Computed values

F6InSbV (space group P3, trigonal) ((0001) biaxial strain, ε = +2%) was studied in rVV10, where its total magnetic moment per atom equals 0.33 μB per atom.
Within hybrid DFT (HSE06), Ca3MnCuO5 (space group Imm2) is found to have a total magnetic moment per atom of 0.40 μB per atom.
Within WC, TaFeIr2 (space group I-4m2) (remark: not the ground state) is found to have a total magnetic moment per atom of 0.53 μB per atom.
rutile VO2 (space group P42/mnm) (+1.5% biaxial strain in the (110) plane) was studied in v2-sregTM, where its total magnetic moment per atom equals 0.33 μB per atom.
MnTa2O6 (space group C2/m) (on the lattice of MnV2O6) was studied in PBEsol+U, where its total magnetic moment per atom equals 0.56 μB per atom.
RhSbV (space group F-43m, cubic) was studied in r2SCAN+SOC, where its total magnetic moment per atom equals 0.33 μB per atom.
Within PBEsol+SOC, Cl3Mo (space group R-3c, rhombohedral) (remark: not the ground state) is found to have a total magnetic moment per atom of 0.75 μB per atom.
Ba3CoO6 (space group C2/m, monoclinic) was studied in optB86b-vdW, where its total magnetic moment per atom equals 0.30 μB per atom.
Within DFT (r2SCAN), CoO3V (space group Cmcm, orthorhombic) is found to have a total magnetic moment per atom of 0.80 μB per atom.
AlAu6Mo (space group P4/mmm, tetragonal) was studied in hybrid DFT (HSE06) (remark: not the ground state), where its total magnetic moment per atom equals 0.45 μB per atom.
Cr2F2OSe2Sr2 (space group I4/mmm, tetragonal) (external pressure of 12 GPa) was studied in HSE12s, where its total magnetic moment per atom equals 0.89 μB per atom.
Within PBEsol+SOC, V2Se3Te (space group P-6m2) (on the lattice of Mo2Se3Te) is found to have a total magnetic moment per atom of 0.32 μB per atom.
Within vdW-DF-cx, Co2Mo3Ni (space group P-6m2, hexagonal) is found to have a total magnetic moment per atom of 0.12 μB per atom.
Measurements on Co2FeSi (Fm-3m) find a saturation moment per atom of 1.5 μB (L2_1, 5 K, bulk, prepared at 1000 C). Within rSCAN, L21 Co2FeSi is found to have a total magnetic moment per atom of 1.49 μB per atom.
Mn4STe3 (space group R3m, rhombohedral) (with the lattice vectors of Zn4STe3) was studied in DFT (PBEsol), where its total magnetic moment per atom equals 2.26 μB per atom.
As measured, unstrained Co2MnSi (Fm-3m) has a saturation moment per atom of 1.235 μB (polycrystal, 4.2 K, magnetisation at 70 kOe). full-Heusler Co2MnSi ((110) biaxial strain, ε = +4.5%) was studied in BLYP, where its total magnetic moment per atom equals 1.25 μB per atom.
Within DFT (LDA), AgNi6Sb (space group P-6m2, hexagonal) is found to have a total magnetic moment per atom of 0.00 μB per atom.
Within AM05+U, Cs2F5Ni (space group P4/mmm, tetragonal) is found to have a total magnetic moment per atom of 0.00 μB per atom.
Within DFT (LDA), GeMnO3 (space group Pmma, orthorhombic) (remark: not the ground state) is found to have a total magnetic moment per atom of 0.96 μB per atom.
YCo2Ag (space group P4/mmm) was studied in hybrid DFT (HSE06), where its total magnetic moment per atom equals 0.50 μB per atom.
gamma′-NNi4 ((001) biaxial strain, ε = +2.4%) was studied in optB88-vdW+SOC, where its total magnetic moment per atom equals 0.27 μB per atom.
Within DFT (LDA), Co8NiRh (space group P4/m, tetragonal) is found to have a total magnetic moment per atom of 1.40 μB per atom.
Within PBEsol+SOC, Co3N (space group P6_322, hexagonal) is found to have a total magnetic moment per atom of 0.67 μB per atom.
PtS2Se2V (space group P3m1, trigonal) was studied in HSE06+D3(BJ), where its total magnetic moment per atom equals 0.17 μB per atom.
Within optB88-vdW, SrMoF6 (space group I4/m) is found to have a total magnetic moment per atom of 0.25 μB per atom.
Within r2SCAN+SOC, MnSeF (space group P3m1) is found to have a total magnetic moment per atom of 1.33 μB per atom.
Within hybrid DFT (HSE06), TaNiRhZn (space group I-4m2) (on the lattice of TaIrRhZn) is found to have a total magnetic moment per atom of 0.08 μB per atom.
Within rev-vdW-DF2, Ni3In (space group P63/mmc) (-1.6% uniaxial strain along [1-100]) is found to have a total magnetic moment per atom of 0.13 μB per atom.
Al3Mn4Si (space group P4/mmm, tetragonal) ((001) plane strained biaxially by +2.25%, remaining dimensions unchanged) was studied in DFT (PBEsol), where its total magnetic moment per atom equals 0.78 μB per atom.
Experiment gives CoGaMn2 (F-43m) a net moment of 0.512 μB/atom (at 2 K, by magnetometry, on a single crystal). CoGaMn2 (space group F-43m, cubic) ((001) biaxial strain, ε = +2.4%) was studied in hybrid DFT (HSE06), where its total magnetic moment per atom equals 2.45 μB per atom.
BaIrSiO6 (space group P312) (+1% uniaxial strain along [11-20]) was studied in optB86b-vdW, where its total magnetic moment per atom equals 0.17 μB per atom.
Within DFT (r2SCAN), CsNaCrCl6 (space group P312) (on the lattice of CsNaMoCl6) is found to have a total magnetic moment per atom of 0.22 μB per atom.